## ordered Al0.125In0.375Ga0.5P0.75Sb0.25 (Pm)
HSE06 hybrid DFT results
theoretical band gap: 0.41 eV

## ZrTiB4 (P6/mmm), (11-20) surface, 6.2 Å film
HSE06 hybrid DFT results
theoretical band gap: 0.00 eV

## C54 RuAl2(001), 8.8 Å film
r2SCAN meta-GGA results
theoretical band gap: 0.00 eV
measured: bulk RuAl2 (Fddd): band gap 0.3 eV (polycrystal, 95% dense, Arrhenius fit of resistivity above 500 K)

## BaSbO2Cl(100) (Cmcm), 8.7 Å film
HSE06 hybrid DFT results
theoretical band gap: 2.70 eV